{"formula": "Ta4W4CuRu", "sg": "Cmmm, #65", "xc": "HSE06", "formation enthalpy [eV per atom]": -0.1}
{"formula": "LiHSe", "sg": "Cc", "case": "+1.6% uniaxial strain along [001], other dimensions held", "xc": "PET-OMat-S (machine-learned potential)", "remark": "doubtful: a control may not isolate what it is meant to, or may not be quite as described", "lowest optical phonon frequency at Γ (imaginary shown as negative) [1/cm]": 76.34}
{"formula": "YGaAl2N4", "sg": "P-42m", "xc": "GGA-PBEsol", "bulk modulus K [GPa]": 165}
{"formula": "Cu2SnGeP4", "sg": "I-4, #82", "xc": "MACE-MPA-0 (machine-learned potential)", "elastic modulus C44 [GPa]": 32.91, "isotropic Poisson ratio (VRH)": 0.335}
{"formula": "3R-MoSe2", "sg": "R3m, #160", "case": "-2% axial strain in the [11-20] direction", "xc": "r2SCAN+D3(BJ)", "elastic strain energy [meV/atom]": 4.696, "σ (uniaxial, tension positive) [GPa]": -3.739}
{"formula": "BaCaAg2Sn2", "sg": "Imm2, #44", "case": "biaxially strained by -2.25% in the (100) plane, cell otherwise fixed", "xc": "HSE06", "average DOS within approximately ±0.2 eV of the Fermi level [states/eV per atom]": 0.223, "elastic strain energy [meV/atom]": 9.011, "mean in-plane stress σ∥ (positive = tensile) [GPa]": -2.432}
{"formula": "Ta4AlW5", "sg": "P4/mmm", "xc": "r²SCAN", "average DOS within approximately ±0.2 eV of the Fermi level [states/eV per atom]": 0.672}
{"formula": "ScHfMo4", "sg": "F-43m", "case": "at 2.5 GPa", "xc": "r²SCAN", "V/N [Å^3/atom]": 18}
{"formula": "SnSi3", "sg": "Cm", "xc": "PET-MAD-S 1.6 (machine-learned potential)", "lowest optical phonon frequency at Γ (imaginary shown as negative) [1/cm]": 64.83}
{"formula": "In2Al2PSb2As", "sg": "C2", "xc": "LDA", "formation enthalpy [eV per atom]": -0.2}
{"formula": "HfTiMo2Si4", "sg": "Pm, #6", "xc": "PET-MAD-S 1.6 (machine-learned potential)", "remark": "doubtful: it relaxed to a cell whose proportions differ from the given one's by over 8%; without LO-TO splitting", "highest optical phonon frequency at Γ [1/cm]": 455}
{"formula": "Cu2HgTiS4", "sg": "I-42m, #121", "xc": "mBEEF", "theoretical band gap Eg [eV]": 0.4}
{"formula": "CoSnCl2F4", "sg": "P-1, #2", "xc": "r²SCAN", "remark": "doubtful: it relaxed to a cell whose proportions differ from the given one's by over 8%", "V/N [Å^3/atom]": 18}
{"formula": "KRb3Pt2H4", "sg": "P-4m2, #115", "case": "-2.4% strain along the [100] axis, no transverse cell relaxation", "xc": "GGA-PBEsol", "remark": "without LO-TO splitting", "highest optical phonon frequency at Γ [1/cm]": 2010}
{"formula": "Ca2Rh3Sb", "sg": "R-3m, #166", "xc": "HSE06", "elastic modulus C33 [GPa]": 220.6, "elastic modulus C44 [GPa]": 40.97, "isotropic Poisson ratio (VRH)": 0.313, "polycrystalline longitudinal sound velocity [km/s]": 4.960, "transverse elastic wave velocity in the polycrystal [km/s]": 2.586, "Debye characteristic temperature from elastic data [K]": 323.0}
{"formula": "Mg2CdZn2Te5", "sg": "R3m", "xc": "PET-OMat-S (machine-learned potential)", "elastic modulus C44 [GPa]": 12.40, "isotropic Poisson ratio (VRH)": 0.323, "polycrystalline longitudinal sound velocity [km/s]": 3.461, "transverse elastic wave velocity in the polycrystal [km/s]": 1.770, "Debye characteristic temperature from elastic data [K]": 184.3}
{"formula": "CaSc2ZrO6", "sg": "R3, #146", "case": "+3.6% [11-20]/[0001] shear strain", "xc": "r²SCAN", "static dielectric constant κ": 18}
{"formula": "Zr2VZn", "sg": "P4/mmm, #123", "case": "at the lattice parameters of Ti2VZn", "xc": "HSE06", "theoretical band gap Eg [eV]": 0.0}
{"formula": "Nb4InC2Se", "sg": "P-6m2, #187", "xc": "r²SCAN", "ρ(300 K) [μΩ-cm]": 32}
{"formula": "Co2NiAl", "sg": "P4/mmm, #123", "case": "-2% axial strain in the [110] direction", "xc": "r²SCAN", "remark": "without LO-TO splitting", "highest optical phonon frequency at Γ [1/cm]": 378}
{"formula": "Nb2TiMo", "sg": "Cmm2, #35", "xc": "optB88-vdW", "average DOS within approximately ±0.2 eV of the Fermi level [states/eV per atom]": 1.320, "average band velocity magnitude at EF [10⁵ m/s]": 3.397}
{"formula": "CuSi2", "sg": "P4/mmm", "xc": "OFR2", "V/N [Å^3/atom]": 14}
{"formula": "TaNbCuNi", "sg": "P4mm", "xc": "r²SCAN", "ρ0λ within the basal plane [10⁻¹⁶ Ω m²]": 12.29, "ρ0 × λ (∥ c) [10⁻¹⁶ Ω m²]": 27.73}
{"formula": "Bi2Te3", "sg": "C2/m, #12", "measured": "Bi2Te3 (R-3m): volume = 33.87 Å³/atom (diffraction)", "xc": "rVV10", "V/N [Å^3/atom]": 36}
{"formula": "AlGa3PAsSb2", "sg": "Pm", "xc": "HSE03", "electron band mass [m_e]": 0.11}
{"formula": "Sc2ZrZn", "sg": "P4/mmm", "xc": "PET-MAD-S 1.6 (machine-learned potential)", "formation enthalpy [eV per atom]": -0.2}
{"formula": "Gd2ScInO", "sg": "P4/mmm, #123", "xc": "HSEsol", "remark": "not the ground state", "average DOS within approximately ±0.2 eV of the Fermi level [states/eV per atom]": 0.419, "degree of spin polarisation around EF [%]": -7.14, "maximum local spin moment [Bohr magnetons]": 7.033}
{"formula": "KAgZnS2", "sg": "P2/c, #13", "xc": "HSE06", "theoretical band gap Eg [eV]": 2.7}
{"formula": "KScSeTe", "sg": "R3m, #160", "xc": "r²SCAN", "electron band mass [m_e]": 0.69}
{"formula": "WTa", "sg": "Fd-3m, #227", "case": "at the lattice parameters of WMo", "xc": "r²SCAN", "remark": "doubtful", "average band velocity magnitude at EF [10⁵ m/s]": 7.374}
{"formula": "LaCo2SnSi", "sg": "I4mm, #107", "xc": "HSE06", "theoretical band gap Eg [eV]": 0.0}
{"formula": "NaLi2AcP2", "sg": "P-3m1, #164", "xc": "r2SCAN+D3(BJ)", "formation enthalpy [eV per atom]": -1.1}